Computed values

With EAM (force field), we obtain for Fe<sub>2</sub>PtNi<sub>2</sub> (space group R-3m, no. 166) an arithmetic mean of the Voigt and Reuss shear moduli of 47.92 GPa, an isotropic Young's modulus in the Voigt–Reuss–Hill (VRH) scheme of 130.7 GPa, an elastic stiffness constant C<sub>11</sub> of 263.3 GPa, an elastic stiffness constant C<sub>12</sub> of 126.7 GPa, an elastic stiffness constant C<sub>13</sub> of 94.15 GPa and an elastic stiffness constant C<sub>33</sub> of 278.3 GPa. With PBE+D3(BJ), we obtain for gallium bismide (space group F-43m, no. 216) (in the GaSb lattice) an arithmetic mean of the Voigt and Reuss shear moduli of 22.73 GPa, an isotropic Young's modulus in the Voigt–Reuss–Hill (VRH) scheme of 61.14 GPa, an elastic stiffness constant C<sub>11</sub> of 84.85 GPa, an elastic stiffness constant C<sub>12</sub> of 56.09 GPa, an elastic stiffness constant C<sub>44</sub> of 30.90 GPa and a ν<sub>H</sub> of 0.345. With PET-OMat-S (machine-learned potential), we obtain for TaNb<sub>2</sub>P<sub>3</sub> (space group C2/m, no. 12) an arithmetic mean of the Voigt and Reuss shear moduli of 54.02 GPa, an isotropic Young's modulus in the Voigt–Reuss–Hill (VRH) scheme of 146.1 GPa, a ν<sub>H</sub> of 0.352, an isotropic aggregate V<sub>P</sub> of 5.497 km/s, a polycrystalline shear wave velocity of 2.627 km/s and a Debye temperature from elastic constants of 347.3 K. With PET-OMat-S (machine-learned potential), we obtain for rock-salt SrTe (space group Fm-3m) an arithmetic mean of the Voigt and Reuss shear moduli of 20.18 GPa, an isotropic Young's modulus in the Voigt–Reuss–Hill (VRH) scheme of 50.45 GPa, an elastic stiffness constant C<sub>11</sub> of 75.62 GPa, an elastic stiffness constant C<sub>12</sub> of 12.69 GPa, an elastic stiffness constant C<sub>44</sub> of 14.87 GPa and a ν<sub>H</sub> of 0.250. Calculations on CrHfN2 (space group P4/mmm) with PET-OMat-S (machine-learned potential) yield an arithmetic mean of the Voigt and Reuss shear moduli of 127.5 GPa, an isotropic Young's modulus in the Voigt–Reuss–Hill (VRH) scheme of 320.3 GPa, an elastic stiffness constant C<sub>11</sub> of 399.5 GPa, an elastic stiffness constant C<sub>12</sub> of 147.5 GPa, an elastic stiffness constant C<sub>13</sub> of 105.2 GPa and an elastic stiffness constant C<sub>33</sub> of 456.8 GPa. Calculations on Cu4Sc3GaO8 (space group P-3m1) with MACE-MPA-0 (machine-learned potential) yield an arithmetic mean of the Voigt and Reuss shear moduli of 44.76 GPa, an isotropic Young's modulus in the Voigt–Reuss–Hill (VRH) scheme of 121.1 GPa, an elastic stiffness constant C<sub>11</sub> of 200.6 GPa, an elastic stiffness constant C<sub>12</sub> of 79.40 GPa, an elastic stiffness constant C<sub>13</sub> of 94.93 GPa and an elastic stiffness constant C<sub>33</sub> of 336.4 GPa. Calculations on CdHgSeTe (space group P3m1, no. 156) with Stillinger-Weber (force field) yield an arithmetic mean of the Voigt and Reuss shear moduli of 19.50 GPa, an isotropic Young's modulus in the Voigt–Reuss–Hill (VRH) scheme of 51.36 GPa, an elastic stiffness constant C<sub>11</sub> of 74.46 GPa, an elastic stiffness constant C<sub>12</sub> of 35.41 GPa, an elastic stiffness constant C<sub>13</sub> of 30.77 GPa and an elastic stiffness constant C<sub>33</sub> of 77.19 GPa. With PET-OMAD-S (machine-learned potential), we obtain for IrPb (space group R-3m, no. 166) an arithmetic mean of the Voigt and Reuss shear moduli of 23.75 GPa, an isotropic Young's modulus in the Voigt–Reuss–Hill (VRH) scheme of 67.47 GPa, an energy difference ΔE with respect to the P6/mmm phase of 254.4 meV/atom, a ν<sub>H</sub> of 0.420, an isotropic aggregate V<sub>P</sub> of 3.175 km/s and a polycrystalline shear wave velocity of 1.177 km/s. With MACE-MPA-0 (machine-learned potential), we obtain for CdZn3O4 (space group Cm) an arithmetic mean of the Voigt and Reuss shear moduli of 31.45 GPa, an isotropic Young's modulus in the Voigt–Reuss–Hill (VRH) scheme of 86.38 GPa, a ν<sub>H</sub> of 0.373, an isotropic aggregate V<sub>P</sub> of 5.204 km/s, a polycrystalline shear wave velocity of 2.339 km/s and a Debye temperature from elastic constants of 330.2 K. Experiment gives NaF (Fm-3m) a shear modulus of 31 GPa (rocksalt), a Young's modulus of 76.99 GPa (NaCl structure, polycrystal, 298 K, Voigt-Reuss-Hill average of single-crystal constants, from single-crystal elastic constants), a C11 of 97.1 GPa (single crystal), a C12 of 23.8 GPa (cubic, single crystal) and a C44 of 28.2 GPa (298 K, ultrasonic pulse superposition). Calculations on rock-salt NaF (space group Fm-3m) with GGA-PBEsol yield an arithmetic mean of the Voigt and Reuss shear moduli of 31.99 GPa, an isotropic Young's modulus in the Voigt–Reuss–Hill (VRH) scheme of 78.98 GPa, an elastic stiffness constant C<sub>11</sub> of 105.0 GPa, an elastic stiffness constant C<sub>12</sub> of 21.88 GPa and an elastic stiffness constant C<sub>44</sub> of 26.82 GPa. With MACE-MPA-0 (machine-learned potential), we obtain for Sc2Ga2As3N (space group I4/mmm) an arithmetic mean of the Voigt and Reuss shear moduli of 43.63 GPa, an isotropic Young's modulus in the Voigt–Reuss–Hill (VRH) scheme of 113.0 GPa, an elastic stiffness constant C<sub>11</sub> of 171.3 GPa, an elastic stiffness constant C<sub>12</sub> of 58.03 GPa, an elastic stiffness constant C<sub>13</sub> of 50.63 GPa and an elastic stiffness constant C<sub>33</sub> of 168.5 GPa. As measured, TiC (Fm-3m) has a shear modulus of 186 GPa (single crystal, 298 K) and a Poisson's ratio of 0.19. As measured, TiC (fcc, Fm-3m) has a Young's modulus of 451 GPa. Calculations on zinc-blende titanium(IV) carbide (space group F-43m, no. 216) with GFN1-xTB (tight binding) yield an arithmetic mean of the Voigt and Reuss shear moduli of 41.48 GPa, an isotropic Young's modulus in the Voigt–Reuss–Hill (VRH) scheme of 115.7 GPa, an elastic stiffness constant C<sub>11</sub> of 235.6 GPa, an elastic stiffness constant C<sub>12</sub> of 157.6 GPa, an elastic stiffness constant C<sub>44</sub> of 43.24 GPa and a ν<sub>H</sub> of 0.395. Calculations on HfZrS<sub>4</sub> (space group I-4m2, no. 119) with GGA-PBEsol yield an arithmetic mean of the Voigt and Reuss shear moduli of 28.07 GPa, an isotropic Young's modulus in the Voigt–Reuss–Hill (VRH) scheme of 72.52 GPa, an elastic stiffness constant C<sub>11</sub> of 226.6 GPa, an elastic stiffness constant C<sub>12</sub> of 35.44 GPa and an elastic stiffness constant C<sub>13</sub> of 23.16 GPa. With PET-OMAD-S (machine-learned potential), we obtain for CdHgZn<sub>2</sub>Se<sub>4</sub> (space group P3m1, no. 156) an arithmetic mean of the Voigt and Reuss shear moduli of 19.18 GPa, an isotropic Young's modulus in the Voigt–Reuss–Hill (VRH) scheme of 51.55 GPa, an elastic stiffness constant C<sub>11</sub> of 77.56 GPa, an elastic stiffness constant C<sub>12</sub> of 42.48 GPa, an elastic stiffness constant C<sub>13</sub> of 38.76 GPa and an elastic stiffness constant C<sub>33</sub> of 103.2 GPa. Experiment gives TiO2 (P42/mnm) a shear modulus of 111.5 GPa (polycrystal, 298 K, density 4250 kg/m3, read from graph). Experiment gives TiO2 (phase not stated) a Young's modulus of 283 GPa (298 K, isotropic average from single-crystal elastic constants). Experiment gives TiO2 (rutile, P42/mnm) a Poisson's ratio of 0.28. With PET-MAD-S 1.6 (machine-learned potential), we obtain for fluorite TiO2 (space group Fm-3m) an arithmetic mean of the Voigt and Reuss shear moduli of 92.11 GPa, an isotropic Young's modulus in the Voigt–Reuss–Hill (VRH) scheme of 248.3 GPa, an elastic stiffness constant C<sub>11</sub> of 634.5 GPa, an elastic stiffness constant C<sub>12</sub> of 90.94 GPa, an elastic stiffness constant C<sub>44</sub> of 35.39 GPa and a ν<sub>H</sub> of 0.348. With EAM (force field), we obtain for CoCu2Ag (space group P2/m) an arithmetic mean of the Voigt and Reuss shear moduli of 31.23 GPa, an isotropic Young's modulus in the Voigt–Reuss–Hill (VRH) scheme of 86.53 GPa, a ν<sub>H</sub> of 0.386, an isotropic aggregate V<sub>P</sub> of 4.278 km/s, a polycrystalline shear wave velocity of 1.846 km/s and a Debye temperature from elastic constants of 262.0 K. With PET-OMat-S (machine-learned potential), we obtain for Co<sub>4</sub>VZrSi<sub>4</sub> (space group C2/m, no. 12) an arithmetic mean of the Voigt and Reuss shear moduli of 82.01 GPa, an isotropic Young's modulus in the Voigt–Reuss–Hill (VRH) scheme of 213.4 GPa, a ν<sub>H</sub> of 0.301, an isotropic aggregate V<sub>P</sub> of 6.791 km/s, a polycrystalline shear wave velocity of 3.623 km/s and a Debye temperature from elastic constants of 512.1 K. With PET-OMat-S (machine-learned potential), we obtain for ThCr<sub>2</sub>Si<sub>2</sub> (space group I4/mmm, no. 139) an arithmetic mean of the Voigt and Reuss shear moduli of 60.90 GPa, an isotropic Young's modulus in the Voigt–Reuss–Hill (VRH) scheme of 157.3 GPa, a ν<sub>H</sub> of 0.292, an isotropic aggregate V<sub>P</sub> of 5.231 km/s, a polycrystalline shear wave velocity of 2.836 km/s and a Debye temperature from elastic constants of 365.0 K. With MACE-MPA-0 (machine-learned potential), we obtain for TiCoAl<sub>2</sub> (space group P4/mmm, no. 123) an arithmetic mean of the Voigt and Reuss shear moduli of 82.93 GPa, an isotropic Young's modulus in the Voigt–Reuss–Hill (VRH) scheme of 209.9 GPa, a ν<sub>H</sub> of 0.266, an isotropic aggregate V<sub>P</sub> of 7.379 km/s, a polycrystalline shear wave velocity of 4.170 km/s and a Debye temperature from elastic constants of 573.0 K. With PET-OMat-S (machine-learned potential), we obtain for CoAg<sub>3</sub>Cu<sub>2</sub> (space group P4mm, no. 99) an arithmetic mean of the Voigt and Reuss shear moduli of 32.94 GPa, an isotropic Young's modulus in the Voigt–Reuss–Hill (VRH) scheme of 90.05 GPa, an elastic stiffness constant C<sub>11</sub> of 164.3 GPa, an elastic stiffness constant C<sub>12</sub> of 73.42 GPa, an elastic stiffness constant C<sub>13</sub> of 103.7 GPa and an elastic stiffness constant C<sub>33</sub> of 124.3 GPa. With GFN1-xTB (tight binding), we obtain for InGa3N3Sb (space group Pmm2) an arithmetic mean of the Voigt and Reuss shear moduli of 38.59 GPa, an isotropic Young's modulus in the Voigt–Reuss–Hill (VRH) scheme of 101.8 GPa, a ν<sub>H</sub> of 0.319, an isotropic aggregate V<sub>P</sub> of 4.774 km/s, a polycrystalline shear wave velocity of 2.462 km/s and a Debye temperature from elastic constants of 326.4 K. With PET-MAD-S 1.6 (machine-learned potential), we obtain for HfTi<sub>2</sub>Nb<sub>2</sub>N<sub>5</sub> (space group R-3m, no. 166) an arithmetic mean of the Voigt and Reuss shear moduli of 123.7 GPa, an isotropic Young's modulus in the Voigt–Reuss–Hill (VRH) scheme of 317.0 GPa, an elastic stiffness constant C<sub>11</sub> of 385.9 GPa, an elastic stiffness constant C<sub>12</sub> of 134.5 GPa, an elastic stiffness constant C<sub>13</sub> of 190.6 GPa and an elastic stiffness constant C<sub>33</sub> of 376.5 GPa. As measured, Pd (Fm-3m) has a shear modulus of 43 GPa (polycrystal), a Young's modulus of 112 GPa (fcc, 298 K), a C11 of 222.13 GPa (single crystal, 293 K, ultrasonic), a C12 of 171 GPa (fcc, single crystal) and a C44 of 71.37 GPa (single crystal, 293 K, ultrasonic). Calculations on Pd (space group Fm-3m) with MEAM (force field) yield an arithmetic mean of the Voigt and Reuss shear moduli of 49.76 GPa, an isotropic Young's modulus in the Voigt–Reuss–Hill (VRH) scheme of 137.6 GPa, an elastic stiffness constant C<sub>11</sub> of 234.7 GPa, an elastic stiffness constant C<sub>12</sub> of 176.8 GPa and an elastic stiffness constant C<sub>44</sub> of 71.52 GPa. Calculations on MoCrB8 (space group C2/m) with PET-OMat-S (machine-learned potential) yield an arithmetic mean of the Voigt and Reuss shear moduli of 229.2 GPa and an isotropic Young's modulus in the Voigt–Reuss–Hill (VRH) scheme of 529.4 GPa. With MACE-MPA-0 (machine-learned potential), we obtain for CsNaCd8As6 (space group Pmmm) an arithmetic mean of the Voigt and Reuss shear moduli of 5.84 GPa and an isotropic Young's modulus in the Voigt–Reuss–Hill (VRH) scheme of 16.22 GPa. With PET-MAD-S 1.6 (machine-learned potential), we obtain for VTaC<sub>2</sub> (space group P-6, no. 174) an arithmetic mean of the Voigt and Reuss shear moduli of 121.0 GPa, an isotropic Young's modulus in the Voigt–Reuss–Hill (VRH) scheme of 310.9 GPa, an elastic stiffness constant C<sub>11</sub> of 386.2 GPa, an elastic stiffness constant C<sub>12</sub> of 205.4 GPa, an elastic stiffness constant C<sub>13</sub> of 107.8 GPa and an elastic stiffness constant C<sub>33</sub> of 564.6 GPa. Calculations on cubic perovskite caesium tin bromide with DFT-LDA yield an arithmetic mean of the Voigt and Reuss shear moduli of 10.67 GPa, an isotropic Young's modulus in the Voigt–Reuss–Hill (VRH) scheme of 28.07 GPa, an elastic stiffness constant C<sub>11</sub> of 61.32 GPa, an elastic stiffness constant C<sub>12</sub> of 7.26 GPa and an elastic stiffness constant C<sub>44</sub> of 5.06 GPa. Calculations on FeCo<sub>3</sub>PtNi<sub>3</sub> (space group P-4m2, no. 115) with MACE-MPA-0 (machine-learned potential) yield an arithmetic mean of the Voigt and Reuss shear moduli of 100.3 GPa, an isotropic Young's modulus in the Voigt–Reuss–Hill (VRH) scheme of 258.3 GPa, an elastic stiffness constant C<sub>11</sub> of 283.2 GPa, an elastic stiffness constant C<sub>12</sub> of 159.9 GPa, an elastic stiffness constant C<sub>13</sub> of 161.5 GPa and an elastic stiffness constant C<sub>33</sub> of 296.3 GPa. Calculations on CuAu-ordered InGaSb<sub>2</sub> (space group P-4m2, no. 115) with PET-OMat-S (machine-learned potential) yield an arithmetic mean of the Voigt and Reuss shear moduli of 21.04 GPa, an isotropic Young's modulus in the Voigt–Reuss–Hill (VRH) scheme of 53.48 GPa, an elastic stiffness constant C<sub>11</sub> of 71.12 GPa, an elastic stiffness constant C<sub>12</sub> of 16.40 GPa, an elastic stiffness constant C<sub>13</sub> of 29.64 GPa and an elastic stiffness constant C<sub>33</sub> of 56.26 GPa. Calculations on SiGe (space group I-4m2, no. 119) with GFN1-xTB (tight binding) yield an arithmetic mean of the Voigt and Reuss shear moduli of 39.54 GPa, an isotropic Young's modulus in the Voigt–Reuss–Hill (VRH) scheme of 101.6 GPa, an elastic stiffness constant C<sub>11</sub> of 137.1 GPa, an elastic stiffness constant C<sub>12</sub> of 41.30 GPa and an elastic stiffness constant C<sub>13</sub> of 59.34 GPa. Calculations on In<sub>4</sub>P<sub>3</sub>As (space group I-42m, no. 121) with GFN1-xTB (tight binding) yield an arithmetic mean of the Voigt and Reuss shear moduli of 22.07 GPa, an isotropic Young's modulus in the Voigt–Reuss–Hill (VRH) scheme of 59.33 GPa, an elastic stiffness constant C<sub>11</sub> of 83.48 GPa, an elastic stiffness constant C<sub>12</sub> of 53.54 GPa, an elastic stiffness constant C<sub>13</sub> of 53.58 GPa and an elastic stiffness constant C<sub>33</sub> of 83.27 GPa. With MACE-MPA-0 (machine-learned potential), we obtain for CaZnO<sub>2</sub> (space group P-6m2, no. 187) an arithmetic mean of the Voigt and Reuss shear moduli of 34.12 GPa, an isotropic Young's modulus in the Voigt–Reuss–Hill (VRH) scheme of 91.88 GPa, an elastic stiffness constant C<sub>11</sub> of 136.5 GPa, an elastic stiffness constant C<sub>12</sub> of 103.2 GPa, an elastic stiffness constant C<sub>13</sub> of 62.44 GPa and an elastic stiffness constant C<sub>33</sub> of 168.3 GPa.